DFT results

monoclinic HfZrTaS6 (Cm)
functional: r2SCAN+D3(BJ)
E_f: -1.64 eV/atom

monoclinic Hf2ZrScAl6 (C2)
functional: GGA-PBEsol
E_f: -0.44 eV/atom

monoclinic In6TeS3Se2 (Cm), nanosheet, layer number N = 1
functional: PET-OMAD-S+D3(BJ) (machine-learned potential)
E_f: -0.36 eV/atom

monoclinic Cu2CoSiO5 (C2/m)
functional: r2SCAN meta-GGA
E_f: -1.56 eV/atom

Pb8Sn2Se6Te3S (Pm)
functional: PET-OMAD-S (machine-learned potential)
E_f: -0.46 eV/atom

tetragonal YSc4Ir5 (P4/mmm)
functional: r2SCAN+rVV10
E_f: -1.05 eV/atom

SnGe3C4 (Cm)
functional: PET-OMat-S (machine-learned potential)
E_f: 0.61 eV/atom

monoclinic ordered Cs1.5K0.5AgAs (Pm)
functional: GGA-PBEsol
E_f: -0.36 eV/atom

monoclinic TlCu3S2 (C2/m)
functional: r2SCAN-L
remark: doubtful: it includes the strain energy of another functional's geometry
E_f: -0.30 eV/atom
experimental value: formation enthalpy = -159 kJ/mol (298 K, EMF)

tetragonal ordered Hf0.2Zr0.6Ti0.2N (I4mm)
functional: r2SCAN meta-GGA
E_f: -1.90 eV/atom

orthorhombic ScMnGe (Pnma)
functional: GGA-PBEsol
remark: not the ground state
E_f: -0.57 eV/atom

rhombohedral ordered Mg0.5Zn1.5Pt3Si (R3m)
functional: GGA-PBEsol
E_f: -0.54 eV/atom